| crystal | symmetry | system | functional | remark | result | experiment |
|---|---|---|---|---|---|---|
| ordered Ge1.5Si1.5N4 | C2, no. 5 | +2.4% [001] uniaxial strain, lateral dimensions fixed | GGA-PBEsol | - | E_strained − E_unstrained 5.979 meV/atom; σ_uniaxial (tensile > 0) 7.634 GPa | - |
| Tl2Ga2SbBi3 | Pm, no. 6 | (001) biaxial strain, ε = -3.6% | GGA-PBEsol | - | unit-cell edge length a 4.289 Å; unit-cell parameter b 4.272 Å; c 12.32 Å; calculated density 9.729 g cm⁻³; average nearest-neighbor distance 2.963 Å; distance from gallium to the closest atom in its first coordination shell 2.773 Å | - |
| CoPd | P3m1 | - | GGA-PBE | - | unit-cell edge length a 2.691 Å; c 12.81 Å; calculated density 10.26 g cm⁻³; average nearest-neighbor distance 2.560 Å; shortest Pd nearest-neighbor distance 2.614 Å | - |
| TiSi3O8 | P-6m2, no. 187 | ordering with P-6m2 symmetry, 50% of pairs unlike | GGA-PBEsol | - | ΔE relative to the P3m1 ordered structure (50% unlike pairs) 0.270 meV/atom | - |
| layered lithium nickelate | R-3m, no. 166 | (0001) biaxial strain, ε = -0.75% | PW91 | - | net magnetic moment μ 0.25 μB per atom | - |
| Al2NP | P3m1 | -1% biaxial strain in the (0001) plane | GGA-PBEsol | - | unit-cell edge length a 3.425 Å; c 5.808 Å; calculated density 2.784 g cm⁻³; average nearest-neighbor distance 2.020 Å; distance from phosphorus to the closest atom in its first coordination shell 2.245 Å; maximum first-shell bond length around phosphorus 2.363 Å | - |
| Fe6PtPd5 | P4/mmm, no. 123 | uniaxially strained by -2.4% along [100] | LDA | - | theoretical energy band gap 0.00 eV | - |
| B4P2AsSb | Cm, no. 8 | - | GGA-PBEsol | doubtful | low-frequency dielectric constant 10.5 | - |
| Sr3VMnO8 | R3m, no. 160 | (0001) biaxial strain, ε = +3% | LDA+U | - | electron band mass 1.73 mₑ | - |
| In2B3N5 | Fmm2 | - | r²SCAN+rVV10 | - | theoretical energy band gap 2.25 eV | - |
| ordered Mg0.5Zn0.5F2 | Cmmm, no. 65 | (001) biaxial strain, ε = -1.5% | revPBE | - | atomic volume 12.0 Å³ per atom | - |
| Mg6SeTe5 | Cmmm, no. 65 | (001) biaxial strain, ε = +1.6% | MACE-MPA-0 (machine-learned potential) | - | lowest q = 0 optical phonon frequency ν_opt (minus sign if imaginary) -104.4 cm⁻¹ | - |
| Cu | Fm-3m | - | WC | - | atomic volume 11.4 Å³ per atom | volume 11.60 Å³/atom (diffraction) |
| Al3NAsSb | P3m1, no. 156 | - | PET-MAD-S 1.6 (machine-learned potential) | - | lowest q = 0 optical phonon frequency ν_opt (minus sign if imaginary) 34.82 cm⁻¹ | - |
| HgZnS2 | P3m1 | - | GGA-PBEsol | doubtful: the gap is so narrow that the bands may be inverted | direction-averaged hole mass mh (harmonic mean) 0.147 mₑ | - |
| calcite-type gallium borate | R-3c, no. 167 | - | HSE06@PBE | - | theoretical lowest direct band-gap energy E_dir 6.120 eV | - |